Calculated properties

crystal  symmetry  case  observed  method  remark  result
Ag  Fm-3m  +1.5% biaxial strain in the (110) plane, other dimensions held  -  HSE06  -  electronic density of states near the Fermi level (within about 0.2 eV) 0.243 states/eV per atom; mean magnitude of the group velocity on the Fermi surface 15.94 10⁵ m/s; strain energy per atom 3.867 meV per atom; average in-plane stress (tensile positive) 2.363 GPa
delafossite ScAgO2  R-3m  -  -  HSE06  -  calculated Eg^dir 4.192 eV
AuCuIn2O2Se2  P-4m2  -  -  revTPSS  doubtful: it includes the strain energy of another functional's geometry  E_f -0.56 eV atom⁻¹
rhombohedral Cu2 Ni1 Sn1  R3m  P = 2.5 GPa  Cu2 Ni1 Sn1 (Fm-3m) at ambient pressure: volume = 13.26 Å³/atom (diffraction)  CHGNet 0.3.0 (machine-learned potential)  -  atomic volume 13.7 Å³/atom
trigonal Cu1 In2 Pd2  P-3m1  -  -  PBEsol  -  E_f -0.33 eV atom⁻¹
monoclinic C10H6B2F4N4  C2/m  P = 4 GPa  -  HISS  -  calculated Eg^dir 5.239 eV
cubic Ag1 Au4 Pd1  F-43m  -  -  MS-B86bl  -  calculated bandgap energy 0.00 eV
Co9ZnGa2  P4/mmm  at 12 GPa  -  PBEsol  -  cell length a 3.476 angstrom; c-axis lattice parameter 10.41 angstrom; ρ 9.710 g/cc; mean nearest-neighbor separation 2.451 angstrom; smallest first-neighbour distance of zinc 2.448 angstrom; longest Zn bond length in the first coordination shell 2.458 angstrom
beta-USi2  -  -  -  PBEsol  -  electronic density of states near the Fermi level (within about 0.2 eV) 1.828 states/eV per atom; mean magnitude of the group velocity on the Fermi surface 1.738 10⁵ m/s; spin polarization around the Fermi energy 43.44 %; largest local magnetic moment (spin contribution) 1.272 Bohr magnetons
tetragonal Fe2 Mn5 Pd7  P4/mmm  -  -  PET-OMat-S (machine-learned potential)  not the ground state  frequency of the lowest Γ-point optical mode (negative values denote imaginary frequencies) 44.66 cm⁻¹
Ge2SnTe4  C2/m  -2.4% biaxial strain in the (001) plane  -  HSE06  -  electronic density of states near the Fermi level (within about 0.2 eV) 0.324 states/eV per atom
CuAgGa2S3Te  Cm  -  -  r2SCAN  doubtful  direction-averaged hole mass mh (harmonic mean) 0.366 m0